Calculated properties

We ran r²SCAN on the O interstitial (O$_\text{i}$) in B2 Ta3 (P4/mbm) and found that its O binding energy (one added atom) is 1.08 eV and its relaxation volume of one O interstitial is 7.5 Å^3.

We ran r²SCAN on the (118) Cd5 O1 S4 surface (I$\bar{4}$m2) and found that its surface energy per unit area is 0.6 J/m².

We ran r2SCAN+rVV10 on matteuccite (NaHSO$_4$·H$_2$O) and found that its enthalpy of formation is -1.5 eV atom⁻¹. In experiments on it, the formation enthalpy is -1420 kJ/mol for NaHSO4(H2O) (monoclinic, 298 K).

We ran r²SCAN on Ge5 La3 (Fdd2) and found that its enthalpy of formation is -0.9 eV atom⁻¹.

When the (111) surface of Sr2FeTaO6 (P21/c) is calculated with r2SCAN+U, the surface energy per unit area is 1.3 J/m².

We ran r²SCAN on the (001) Al1 Fe4 Ge1 surface (C2/m) and found that its surface energy per unit area is 1.6 J/m².

We ran G0W0@r2SCAN on beta-SrAl$_2$O$_4$ (P6$_3$) (start: r²SCAN) and found that its minimum direct G0W0 band gap (r2SCAN starting point) is 7.19 eV and its ΔE$_g$ (direct minus fundamental, G0W0 from r²SCAN) is 0.00 eV. In the lab, SrAl2O4 (P21) shows an optical gap of 6.5 eV (onset of fundamental absorption in VUV spectra).

When Cd1 In8 Te16 Y7 (R$\bar{3}$m) is calculated with HSEsol, the enthalpy of formation is -1.0 eV atom⁻¹.

We ran r²SCAN on Al6 Tc1 (Cmcm) and found that its enthalpy of formation is -0.3 eV atom⁻¹.

We ran r²SCAN on the neutral N vacancy (V$_\text{N}$) in Hf5 N3 Zr1 (C2/m) (N-rich growth conditions) and found that its formation energy is 3.9 eV.

When the (111) Ge2 Sc5 surface (C2/c) is calculated with r2SCAN+rVV10, the E$_{vac}$ − E$_F$ is 3.0 eV.

We ran r2SCAN+rVV10 on Ga1 P1 S1 Zn1 (R3m) and found that its shear modulus is 46 GPa and its Young's modulus is 118 GPa.

When B10 Mg5 Rh14 (Fmmm) is calculated with r²SCAN, the total magnetic moment per atom is 0.0 μB/atom.

We ran r²SCAN on As8 Ga9 N1 (P1) and found that its computed E$_{gap}$ is 0.3 eV.

We ran r2SCAN+U with 4 eV on Co on the (10$\bar{1}$) Co1 O2 surface (C2/m) (on: cation, u: Co 4) and found that its energy change upon CO adsorption on a metal or metalloid ion is -0.37 eV.

We ran r2SCAN+rVV10 on the (101) Ag1 Ge1 In1 Se4 surface (I$\bar{4}$) and found that its surface energy per unit area is 0.5 J/m².